Simulation summary

Crystal; Symmetry; expt.; Theory; Volume [A^3/atom]
Ba3ReN4; Pmn2_1; -; DFT (r2SCAN); 22.6
Lu3In5O12; Ia-3d; -; DFT (r2SCAN); 13.4
BiTeS; C2/m; -; r2SCAN+rVV10; 31.1
cubic perovskite cesium calcium fluoride; Pm-3m; -; DFT (r2SCAN); 18.4
antifluorite magnesium silicide; -; volume = 21.22 Å³/atom (diffraction); HSEsol; 20.9
La2Rh5Cu5; Cmmm; -; DFT (r2SCAN); 16.2
Ti6MoCo5; Immm; -; DFT (r2SCAN); 13.7
monoclinic copper germanium sulfide; -; -; r2SCAN+rVV10; 18.1
Gd5Y3O12; C2; -; DFT (r2SCAN); 15.4
SnSi3; Pm-3m; -; DFT (r2SCAN); 18.2
La6P5; C2/m; -; DFT (r2SCAN); 29.9
BaCu2SnS4; P3121; -; DFT (r2SCAN); 23.1
Fe9ZnGe2; I4/mmm; -; DFT (r2SCAN); 12.1
W3B2; Cmmm; -; DFT (r2SCAN); 11.5
Mn2VO5; C2/c; -; r2SCAN+U; 12.3
CaCuSn; P6_3/mmc; -; DFT (r2SCAN); 22.6